First-principles data

| Crystal | Symmetry | System | Theory | Remark | E_vac − E_VBM [eV] | experimental value |
|---|---|---|---|---|---|---|
| Ge5Si2C3 | R3m | (11-20) surface, 6.9 Å film | r²SCAN | - | 4.69 | - |
| SnS₂ (tin(IV) sulfide) | - | free-standing 2D crystal | GGA-PBEsol | - | 6.73 | - |
| ilmenite-type zinc tin trioxide(0001) slab | R3̄, #148 | t_film = 14.3 Å | PBE+D3(BJ) | - | 7.04 | - |
| tetragonal lead tin selenide PbSnSe₂(100) slab | P4/nmm, #129 | t_film = 4.3 Å | HSE | - | 5.13 | - |
| monoclinic ordered Cd₀.₇₅Hg₀.₂₅Te(010) slab | Cm, #8 | t_film = 9.2 Å | DFT-LDA | - | 5.45 | - |
| monoclinic zirconium tin sulfide ZrSnS₄ | P2/m, #10 | free-standing 2D crystal, 3L | PBE+D3(BJ) | - | 6.54 | - |
| rutile titania(110) slab | P4₂/mnm, #136 | t_film = 9.6 Å | HSE | - | 8.49 | ionisation energy 7.67 eV (single crystal, (110) face, UPS work function plus XPS valence-band edge) |
| orthorhombic lead tin oxide Pb₃SnO₄ | Pmm2, #25 | free-standing 2D crystal, 2L | GGA-PBE | doubtful | 4.71 | - |